First-principles data

Calculations on hexagonal SiC (P-6m2) with LAK yield an electron effective mass of 0.41 m0. Experiment gives SiC (phase not stated) an electron mass of 0.6 m_e (mean value).

Calculations on hexagonal YAgMg (P63/mmc) with PET-MAD-S 1.6 (machine-learned potential) yield a mean atomic volume of 23 Å3/atom. When YAgMg (P-62m) is measured, the volume is 23.37 Å³/atom (diffraction).

With LDA, we obtain for an ultrathin sheet of WSe2 (two monolayers in the same orientation, selenium above tungsten) (remark: doubtful) an IP of 5.3 eV.

With optB88-vdW, we obtain for an ultrathin sheet of ordered In0.5Ga0.5O (180°-twisted bilayer, O-on-O stacking) (remark: doubtful: the smearing may have much effect on the result) an electron affinity χ of 7.4 eV.

With PBE0@PBE, we obtain for anatase-type ZrO2 a computed band-gap energy of 6.6 eV. In experiments on ZrO2 (phase not stated), the band gap is 5.8 eV.

Calculations on CdHgSSe (R3m) with PET-OMat-S (machine-learned potential) yield a mean atomic volume of 28 Å3/atom.

With rSCAN, we obtain for an ultrathin sheet of Bi2Te2Se (two monolayers in the same orientation, tellurium above tellurium) an electron affinity χ of 4.5 eV.

Calculations on FeCoB2 (Pmn21) with GGA-PBE yield a unit-cell edge length a of 2.991 Å, a lattice parameter b of 5.314 Å, a unit-cell parameter c of 3.960 Å, a density of 7.196 g/cc, a mean NN distance of 1.960 Å and a mean separation ⟨d⟩ between cobalt and its 7 closest neighbors of 2.112 Å.

Calculations on TaVNb2As2P2 (Pmn21) (2 + 2 superlattice) with PET-OMAD-S (machine-learned potential) yield a Hill-averaged shear modulus G_H of 93.81 GPa and a Young's modulus E in the Hill approximation of 237.9 GPa.

With GGA-PBE, we obtain for rhombohedral Ga2NP (R3m) a mean atomic volume of 16 Å3/atom.

Calculations on an ultrathin sheet of ZrCl (two monolayers in the same orientation, chlorine above zirconium) with GGA-PBEsol yield a computed band-gap energy of 0.0 eV.

With vdW-DF-cx, we obtain for hexagonal WSiC2 (P63mc) (remark: doubtful: it includes the strain energy of another functional's geometry) a formation energy of 0.3 eV per atom.

With GGA-PBEsol, we obtain for monoclinic CoCuAl2 (P21) a density of states within about 0.4 eV of the Fermi energy of 0.398 states/eV per atom.

With HSE06@PBE, we obtain for a sheet of SnS2 (two layers, parallel, S over a deeper S) an electron affinity χ of 5.0 eV.

Calculations on a sheet of SnBiSbTe4 (two layers, turned 180°, Te over Te) with rVV10 yield a binding energy per unit area between the two layers of 0.236 J/m^2.

Calculations on an ultrathin sheet of Bi2S3 (bilayer, 180° twist, S on top of Bi) with rev-vdW-DF2 yield an electron affinity χ of 5.5 eV.

With r²SCAN, we obtain for an ultrathin sheet of InGaSSe (two monolayers in the same orientation, selenium above indium) (remark: doubtful) an electron affinity χ of 4.8 eV.

With SevenNet-l3i5 (machine-learned potential), we obtain for ScAlO3 (Pm-3m) a Voigt-Reuss-Hill Poisson ratio ν_VRH of 0.282, a speed of sound (longitudinal, polycrystalline) of 9.463 km/s, a polycrystalline shear wave velocity of 5.216 km/s and a Debye temperature from elastic constants of 811.2 K. Measurements on ScAlO3 (Pnma) find a longitudinal speed of sound of 9.25 km/s (polycrystal, bulk density 4.15 g/cm3). Measurements on ScAlO3 (perovskite, Pnma) find a transverse speed of sound of 5.72 km/s (isotropic aggregate value).

Calculations on an ultrathin sheet of VS2 (two monolayers in the same orientation, sulfur above vanadium) with GGA-PBEsol yield a density of states within about 0.2 eV of the Fermi energy of 0.708 states/eV per atom, a near-E_F spin polarization of -16.02 % and a highest spin magnetic moment among all atomic sites of 0.494 μB.

With GGA-PBEsol, we obtain for Fe6NiPt (P4/mmm) (2 + 2 superlattice) a density of 10.35 g/cc, a mean NN distance of 2.472 Å, a unit-cell edge length a of 3.897 Å, a unit-cell parameter c of 12.44 Å, a mean separation ⟨d⟩ between nickel and its 8 closest neighbors of 2.438 Å and a mean separation ⟨d⟩ between platinum and its 8 closest neighbors of 2.550 Å.

With LDA+U, we obtain for hexagonal delafossite CuScO2 a mean atomic volume of 12 Å3/atom. Experimentally, it has a volume of 12.74 Å³/atom (290 K, diffraction).

With GGA-PBE, we obtain for orthorhombic VNbAsP (Imm2) a mean atomic volume of 16 Å3/atom.

Calculations on hexagonal SrPtAl (P-6m2) with PET-OMat-S (machine-learned potential) yield a stiffness matrix element C44 of 21.20 GPa, a maximum zone-centre vibrational frequency of the computational cell of 303.1 1/cm, a Voigt-Reuss-Hill Poisson ratio ν_VRH of 0.377, a speed of sound (longitudinal, polycrystalline) of 3.278 km/s, a polycrystalline shear wave velocity of 1.457 km/s and a Debye temperature from elastic constants of 167.2 K.

With GGA-PBE, we obtain for Sc2AlGaO6 (R3) a mean atomic volume of 11 Å3/atom.